Calculated properties

Task: estimate the PBE result for TiC in P3m1 (at 4.5 GPa).
Answer: mean atomic volume 11.1 Å3/atom
In experiments on TiC (Fm-3m) at ambient pressure, the volume is 10.13 Å³/atom (diffraction).

Q: What does PET-OMat-S (machine-learned potential) give for the indium gallium aluminum phosphide InGa₂Al₂P₅ in Imm2?
A: The mean atomic volume is 21.9 Å3/atom.

Task: estimate the PBEsol+D3(BJ) result for Zn₂SSe in P3m1 (+3% uniaxial strain along [11-20]).
Answer: mean atomic volume 20.3 Å3/atom

Task: estimate the PBEsol result for sodium (Na) in I4/mmm.
Answer: mean atomic volume 36.3 Å3/atom
Measurements on Na (Im-3m) find a volume of 39.49 Å³/atom (293 K, diffraction).

Q: What does TPSS give for BaSrZrTiO₆ in Pmm2?
A: The mean atomic volume is 13.7 Å3/atom.

Q: What does PBEsol give for YAlN2 in P4/mmm?
A: The mean atomic volume is 11.9 Å3/atom.

Q: What does r²SCAN+D3(BJ) give for wurtzite magnesium oxide (-1% biaxial strain in the (10-10) plane)?
A: The mean atomic volume is 11.4 Å3/atom.
In the lab, unstrained MgO (Fm-3m) shows a volume of 9.35 Å³/atom (300 K, diffraction).

Q: What does PBE give for cubic hafnium(IV) nitride in I-43d (-1% biaxial strain in the (111) plane)?
A: The mean atomic volume is 10.7 Å3/atom.
Experimentally, unstrained Hf3N4 (I-43d) has a volume of 10.75 Å³/atom (diffraction).

Q: What does PBEsol give for lanthanum silver oxysulfide (LaAgOS) in P3m1 (at 0.5 GPa)?
A: The mean atomic volume is 21.3 Å3/atom.
Experiment gives LaAgOS (P4/nmm) at ambient pressure a volume of 18.53 Å³/atom (diffraction).

Q: What does MEAM (force field) give for MnFe₂Ni₃ intermetallic in P4/mmm (-0.5% biaxial strain in the (001) plane)?
A: The mean atomic volume is 11.5 Å3/atom.

Q: What does RPBE give for Zn2MnGe2 in Imm2?
A: The mean atomic volume is 19.1 Å3/atom.

Task: estimate the PBEsol result for NiAl₂ intermetallic in I4/mmm.
Answer: mean atomic volume 13.1 Å3/atom

Q: What does PET-OMat-S (machine-learned potential) give for La₅Si₅I₃ in C2/m (-2% biaxial strain in the (001) plane)?
A: The mean atomic volume is 28.8 Å3/atom.

Q: What does MACE-MPA-0 (machine-learned potential) give for nickel monoaluminide (NiAl) in R-3m (+0.8% uniaxial strain along [1-100])?
A: The mean atomic volume is 12.5 Å3/atom.
As measured, unstrained NiAl (Pm-3m) has a volume of 11.96 Å³/atom (diffraction).

Task: estimate the PBE result for hexagonal diamond silicon.
Answer: mean atomic volume 20.5 Å3/atom
Experiment gives Si (Fd-3m) a volume of 20.02 Å³/atom (298 K, diffraction).

Q: What does PBEsol give for the niobium tungsten carbide NbWC₂ in R-3m?
A: The mean atomic volume is 10.6 Å3/atom.